DFT results

AuRhO2 [No. 166] by PBEsol (remark: without LO-TO splitting) => highest optical phonon frequency at Γ 639 cm-1
carbon diselenide (CSe2) [No. 64], at 4 GPa by r2SCAN+D4 => volume per atom 22 Å³/atom
lithium (Li) [No. 139] by LDA => volume per atom 19 Å³/atom [measured: Li (Im-3m): volume = 21.61 Å³/atom (293 K, diffraction)]
Si5C [No. 10] by r2SCAN => near-Fermi-level density of states (DOS, window half-width ≈ 0.4 eV) 0.082 states/eV per atom
Sc2RuNi [No. 123] by PBEsol+DMFT => calculated energy band gap 0.0 eV
B2 ruthenium aluminide, +4.5% shear strain between [001] and [110] by AM05 => near-Fermi-level density of states (DOS, window half-width ≈ 0.2 eV) 0.768 states/eV per atom, Fermi velocity averaged over the Fermi surface 5.675 10⁵ m/s, E_strain 11.97 meV/atom, shearing stress (τ) 6.513 GPa
Cr6IrRh [No. 200], +1% biaxial strain in the (001) plane by PBEsol => near-Fermi-level density of states (DOS, window half-width ≈ 0.2 eV) 1.549 states/eV per atom, E_strain 3.757 meV/atom, average in-plane normal stress (+ tensile, − compressive) 5.052 GPa
stannite CuMn2InSe4 by PBEsol+U => net magnetic moment μ 0.0 μB per atom
Ga2Al2PSb3 [No. 1], P1 order with 50% unlike pairs by B3LYP => calculated energy band gap 1.9 eV
Cu2SiTe3 [No. 9] by PET-MAD-S 1.6 (machine-learned potential) => volume per atom 26 Å³/atom
La2NiHfO6 [No. 148] by HSE06 (remark: not the ground state) => volume per atom 13 Å³/atom
Ag5PO4F2 [No. 38], +1.5% uniaxial strain along [100] by PBEsol => volume per atom 14 Å³/atom